Simulation summary

With GW (G0W0@PBEsol), we obtain for rutile TiO2 in P42/mnm (+0.5% biaxial strain in the (001) plane) a computed minimum vertical band gap of 3.359 eV. Experimentally, unstrained TiO2 (rutile, P42/mnm) has a smallest direct gap of 3.2 eV.
Calculations on cubic barium zirconium oxide in Pm-3m, cubic (P = 12 GPa) with DFT-PBE yield an a-axis lattice constant of 4.135 Å, a crystal density of 6.494 g/cm³, a nearest-neighbor distance averaged over all atoms of 2.239 Å, a shortest O–X distance (X in the first shell) of 2.068 Å, a maximum first-shell bond length around oxygen of 2.068 Å and a ΔV/V of -6.643 %. In the lab, BaZrO3 (cubic perovskite, Pm-3m) at ambient pressure shows a = 4.193 Å. In the lab, BaZrO3 (cubic, Pm-3m) at ambient pressure shows a density of 6.26 g/cm³ (theoretical (X-ray) density).
Calculations on Cl1 F2 La2 Sb1 in P4mm, tetragonal with DFT-PBE (remark: doubtful: the cell is unstable against strain in DFT) yield a C11 of 92.59 GPa, a C12 of 27.96 GPa, a C13 of 47.90 GPa, a C33 of 78.65 GPa and a C44 of -8.77 GPa.
With MS2, we obtain for rhombohedral elemental antimony in R-3m, rhombohedral (+0.5% [11-20] uniaxial strain) (remark: doubtful) a near-Fermi-level density of states (DOS, window half-width ≈ 0.2 eV) of 0.111 states/eV per atom.
Calculations on ordered K3Ta0.5Nb0.5Se8 in C2, monoclinic with MACE-MPA-0 (machine-learned potential) yield a ΔH_f of -0.73 eV/atom.
With optB88-vdW, we obtain for TiReSe4 in P21/m a near-Fermi-level density of states (DOS, window half-width ≈ 0.4 eV) of 0.423 states/eV per atom.
With vdW-DF-C09, we obtain for Fe2 Ni9 Pt1 in P4/mmm, tetragonal (ε_biax = +3% in the (001) plane, all other strains zero) a near-Fermi-level density of states (DOS, window half-width ≈ 0.4 eV) of 1.105 states/eV per atom, a spin polarisation in the vicinity of the Fermi level of -53.44 % and a maximum atom-resolved spin moment of 2.808 Bohr magnetons.
With DFT-r2SCAN, we obtain for Hf1 P2 Sr1 in R-3m, rhombohedral (P = 1.5 GPa) a near-Fermi-level density of states (DOS, window half-width ≈ 0.2 eV) of 0.112 states/eV per atom.
With CHGNet 0.3.0 (machine-learned potential), we obtain for ordered W0.8Mo0.2N in Amm2, orthorhombic (-1% [010] uniaxial strain) an atomic volume of 10.4 Å3/atom.
With DFT-PBE, we obtain for C3 Hf2 Si1 in Cm, monoclinic a near-Fermi-level density of states (DOS, window half-width ≈ 0.2 eV) of 0.339 states/eV per atom.
Calculations on Au2 Ni1 Pt1 Si4 in Pm, monoclinic with DFT (LDA) yield a near-Fermi-level density of states (DOS, window half-width ≈ 0.2 eV) of 0.288 states/eV per atom.
With DFT-PBE, we obtain for MgCd2Zn2S5 in R3m (at 6 GPa) a computed minimum vertical band gap of 1.729 eV.
Calculations on ZnSiO3 in Ibam (started as C2/c) with DFT-r2SCAN yield an atomic volume of 13.9 Å3/atom. When ZnSiO3 (C2/c) is measured, the volume is 11.05 Å³/atom (diffraction).
With DFT-PBE, we obtain for cobalt metal in Fm-3m, cubic an atomic volume of 11.0 Å3/atom. In the lab, it shows a volume of 11.13 Å³/atom (291 K, diffraction).
Calculations on Bi2O2Se in I4/mmm (+0.8% biaxial strain in the (001) plane) with MACE-MPA-0 (machine-learned potential) (remark: without LO-TO splitting) yield an ω_max(Γ) of 408 1/cm.
Calculations on 39R-carborundum (-1.5% (11-20) biaxial strain) with DFT-PBEsol yield an atomic volume of 10.1 Å3/atom. When unstrained SiC (P3m1) is measured, the volume is 10.34 Å³/atom (diffraction).
Calculations on La1 Li1 P2 Sn1 in Pmmm, orthorhombic with DFT-PBEsol yield an atomic volume of 20.4 Å3/atom.
With DFT-PBEsol, we obtain for TmP in Fm-3m (remark: not the ground state) an atomic volume of 21.2 Å3/atom.
With r2SCAN+rVV10, we obtain for Al1 In1 N3 Sc1 in Cm, monoclinic an electron band mass of 0.51 m0.
Calculations on elemental gallium-II in I-43d, cubic (-3% [110] uniaxial strain) with DFT-PBE (remark: doubtful) yield an E_strain of 0.618 meV/atom.
Calculations on Cu2AsF in P-4m2 with DFT-PBE yield a crystal density of 5.784 g/cm³, a nearest-neighbor distance averaged over all atoms of 2.233 Å, an a-axis lattice constant of 3.074 Å, a c-axis length of 6.715 Å and an avg. NN distance at the As site (4 neighbors) of 2.368 Å.
With DFT-PBE, we obtain for ordered Sn0.25Si0.75O2 in Pmm2, orthorhombic (+2% [001] uniaxial strain) an electron band mass of 0.32 m0.
With DFT-r2SCAN, we obtain for HfZrVN3 in P3m1 (-2.4% biaxial strain in the (0001) plane, other dimensions held) (remark: doubtful) a near-Fermi-level density of states (DOS, window half-width ≈ 0.2 eV) of 0.455 states/eV per atom, an E_strain of 25.26 meV/atom and a mean in-plane stress σ_∥ (positive = tensile) of -16.30 GPa.
Calculations on ordered Sc0.8Al0.2N in C2/m, monoclinic (-1.5% (010) biaxial strain) with DFT (LDA) yield a computed bandgap energy of 0.00 eV.